Crystal  Symmetry  System  Theory  Result  measured
ordered W0.5Mo0.5N  P-6m2, no. 187  -  DFT-PBE  electronic DOS in a window of about ±0.2 eV centered on the Fermi energy 0.567 states/eV per atom  -
Co3In2Bi2  C2/m  -  SevenNet-0 (machine-learned potential)  heat of formation 0.07 eV/atom  -
NbMoSeTe3  P3m1, no. 156  -  rev-vdW-DF2  cell volume per atom 24.8 A^3/atom  -
NbAl5  P-3m1  -  DFT-PBEsol  mass density 3.796 g cm⁻³; mean distance to the closest neighbouring atom 2.802 Å; avg. NN distance at the Nb site (12 neighbors) 2.860 Å  -
HfSi2N4  Imma, no. 74  -  DFT (r2SCAN)  theoretical lowest direct bandgap 1.149 eV  -
Ga2AlBAs4  R3m  -  PET-OMat-S (machine-learned potential)  heat of formation -0.14 eV/atom  -
Bi-I  -  -3% [1-100] uniaxial strain  DFT-PBEsol  cell volume per atom 34.1 A^3/atom  unstrained Bi (R-3m): volume = 35.38 Å³/atom (diffraction)
MnRhNiPb  F-43m, no. 216  -  RPBE  heat of formation 0.04 eV/atom  -
Pt3PdGe2Si2  Pm, no. 6  at 4 gigapascals  DFT (r2SCAN)  maximum distance from Si to its first-shell neighbors 2.596 Å; ΔV/V -2.284 %  -
ordered GaP0.5Sb0.5  F-43m, no. 216  -  HSEsol  theoretical energy band gap 0.00 eV  -
cubic perovskite BaZrO3  -  under uniaxial strain of -2.4% in the [110] direction, other dimensions fixed  SevenNet-0 (machine-learned potential)  strain energy per atom 7.681 meV/atom; axial stress under uniaxial loading (tensile positive) -6.813 GPa  -
ScGaGeSiO7  P1  -2% biaxial strain in the (001) plane  DFT (r2SCAN)  conduction-band effective mass 0.49 m0  -